Computed values

With PET-OMat-S (machine-learned potential), we obtain for CuNb9 (space group Cmmm) a ΔEf of 0.02 eV/atom.
With DFT-LDA, we obtain for AgNa2TlO2 (space group I4/mmm) a mean atomic volume of 15.8 Å³ per atom.
Calculations on C14H16N2O6 (space group P-1) (at p = 4 GPa) with HSE06+D3(BJ) yield a calculated band gap of 2.36 eV.
Calculations on TaFe (space group Pm-3m) (spins parallel) with mTASK yield a magnetic moment of 0.61 μB/atom.
Calculations on Al4Ga2P3Sb3 (space group Pmm2) with PET-MAD-S 1.6 (machine-learned potential) yield a bulk modulus B0 of 63 GPa.
With r²SCAN-L, we obtain for SnMgCs2Se4 (space group I-42m) a hole effective mass mh* harmonically averaged over directions of 0.760 m₀.
With DFT-LDA, we obtain for C16H24Br4CuN2 (space group C2) (cell parameters taken from C16H24Cl4CuN2) a magnetic moment of 0.02 μB/atom.
With B1WC, we obtain for MgAg2GeS4 (space group I-42m) a mean atomic volume of 18.6 Å³ per atom.
With r2SCAN meta-GGA, we obtain for thortveitite-type Cu2As2O7 (uniaxially strained by +0.8% along [001]) a mean atomic volume of 12.4 Å³ per atom. When unstrained Cu2As2O7 (C2/c) is measured, the volume is 12.40 Å³/atom (293 K, diffraction).
Calculations on Li2CdSn (space group Fm-3m) (on the lattice of Li2CdGe) with DFT-LDA yield a stiffness matrix element C44 of 70.51 GPa and a Poisson's ratio (Voigt–Reuss–Hill average) of 0.288.
Calculations on Ga2AuAgSe4 (space group I-4) with HSE06 hybrid DFT yield a ΔEf of -0.50 eV/atom.
With HSE06+D3, we obtain for WS2 (space group P-6m2) (at p = 2 GPa) a mean atomic volume of 17.6 Å³ per atom. Experiment gives WS2 (R3m) at ambient pressure a volume of 17.74 Å³/atom (diffraction).
Calculations on ZnCd2Mg2O5 (space group Cm) with HSE06 hybrid DFT yield a calculated band gap of 2.38 eV.
With r²SCAN-L, we obtain for Al2Co2Ge (space group P-3m1) a ΔEf of -0.36 eV/atom.
With SevenNet-0 (machine-learned potential), we obtain for W2CoPd4Cu (space group P4/mmm) a mean atomic volume of 14.3 Å³ per atom.
Calculations on Ti2MgO4 (space group Fd-3m) ((111)-plane biaxial strain: -3.6%, cell clamped out of plane) with r2SCAN meta-GGA yield a density of states within about 0.4 eV of the Fermi energy of 0.529 states/eV per atom, a strain energy Es of 40.56 meV atom⁻¹ and an average in-plane normal stress (+ tensile, − compressive) of -17.45 GPa.